| Formula | Space group | Case | experiment | Functional | Remark | Electron work function [eV] |
|---|---|---|---|---|---|---|
| TiSiGe | F222 | (110) surface, 6.3 Å film | - | DFT-PBE | - | 4.56 |
| 4H-Cu | P63/mmc | (0001) surface, 6.2 Å film | Cu (fcc, Fm-3m): work function 4.4 eV (polycrystal) | DFT-PBEsol | - | 4.86 |
| antifluorite diiridium phosphide | - | (111) slab, 19.4 Å film | - | DFT-PBE | - | 5.00 |
| HfIrSi2 | #31 | (100) slab, 6.1 Å film | - | DFT-PBE | - | 4.42 |
| PtNiGeSi | #99 | (110) slab, 7.1 Å film | - | DFT-PBE | - | 4.75 |
| Mg2Sn2As3 | #160 | (11-20) slab, 6.1 Å film | - | DFT-r2SCAN | - | 4.39 |
| RuCo6 | #12 | (001) slab, 5.5 Å film | - | DFT-PBEsol | - | 4.25 |
| manganese monoantimonide | #194 | (11-20) slab, 6.0 Å film | - | DFT-PBEsol | - | 4.38 |
| CuVOTe | #129 | (100) slab, 5.4 Å film | - | DFT-PBEsol | - | 3.98 |
| PtNiGe2 | #11 | (010) slab, 7.2 Å film | - | DFT-PBE | - | 4.63 |
| trigonal tellurium | - | (0001) slab, 17.9 Å film | Te (A8, P3121): work function 4.73 eV (thermionic) | DFT-HSE06 | - | 5.38 |
| alpha-cobalt metal | - | (0001) slab, 18.1 Å film | work function 5.1 eV (hcp, (0001) face, 300 K, photoemission) | DFT-r2SCAN | - | 4.99 |
| marcasite-type chromium diantimonide | - | (001) slab, 4.7 Å film | - | DFT-PBEsol | - | 4.11 |
| ditantalum carbide | #227 | (001) slab, 4.4 Å film | - | DFT-r2SCAN | - | 3.97 |
| Th2Al | #140 | (101) slab, 4.5 Å film | - | DFT-r2SCAN | - | 3.20 |
| Au2Cu | #164 | (0001) slab, 13.3 Å film | - | WC | - | 4.98 |
| tetragonal barium iron arsenide | #139 | (100) slab, 7.8 Å film | BaFe2As2 (122-type iron arsenide, I4/mmm): work function 1.8 eV ((001) face, photoemission spectroscopy) | r2SCAN+rVV10 | doubtful | 3.14 |
| HfTa2NbO8 | Imm2 | (010) surface, 7.0 Å film | - | DFT-r2SCAN | - | 4.33 |
| rutile ruthenia | - | (001) slab, 4.6 Å film | RuO2 (P42/mnm): work function 5 eV | optB88-vdW | - | 4.74 |
| TiTaSiGe | #31 | (100) slab, 7.0 Å film | - | DFT-PBE | - | 4.30 |
| wolfram | - | slab model of the (001) surface, about 14 Å thick, with Mo for the outermost W | - | DFT-PBEsol | - | 3.98 |
| L12 YIn3 | - | (111) slab, 10.5 Å film | - | DFT-PBE | - | 3.96 |
| TiMoN2 | #164 | (10-10) slab, 7.4 Å film | - | AM05 | - | 3.91 |
| rock salt lanthanum monotelluride | #225 | (110) slab, 9.0 Å film | - | rVV10 | - | 3.10 |